Calculations on LaSi2NbO8 [#119] ((001) in-plane biaxial strain of +1.5%) with PET-OMat-S (machine-learned potential) yield a volume per atom of 12.5 Å³ per atom.
Calculations on W3SnS5Se3 [#156] (under uniaxial strain of -1.5% in the [11-20] direction) with PBE+D3(BJ) yield a volume per atom of 19.2 Å³ per atom.
With SevenNet-l3i5 (machine-learned potential), we obtain for 21R-SiC (under uniaxial strain of +3% in the [1-100] direction) a volume per atom of 10.7 Å³ per atom. Experimentally, unstrained SiC (P3m1) has a volume of 10.34 Å³/atom (diffraction).
With PBEsol, we obtain for Na3Cr3GeO8 [#10] a volume per atom of 10.7 Å³ per atom.
With PBEsol, we obtain for wurtzite InN a volume per atom of 15.4 Å³ per atom. Measurements on it find a volume of 15.39 Å³/atom (diffraction).
With PBEsol, we obtain for KNb4O5F [#123] a volume per atom of 13.0 Å³ per atom. Measurements on it find a volume of 13.15 Å³/atom (diffraction).
Calculations on ordered Ge1.5Si1.5N4 [#174] (under uniaxial strain of -1% in the [0001] direction) with PBE yield a volume per atom of 11.7 Å³ per atom.
With MACE-MPA-0 (machine-learned potential), we obtain for BaSrZr2O6 [#38] ((001) in-plane biaxial strain of -1.5%) a volume per atom of 14.9 Å³ per atom.
Calculations on Si3Ge2Sn [P3m1] (-0.5% uniaxial strain along [0001]) with GFN1-xTB (tight binding) yield a volume per atom of 24.1 Å³ per atom.
With PBEsol, we obtain for LiBiSe2 [R3m] a volume per atom of 29.5 Å³ per atom.
With PBE, we obtain for Ti4InAlC2 [P-6m2] (+3% biaxial strain in the (0001) plane) a volume per atom of 15.3 Å³ per atom.
With GFN1-xTB (tight binding), we obtain for AlB5N6 [#189] (under uniaxial strain of -1.5% in the [1-100] direction) a volume per atom of 10.2 Å³ per atom.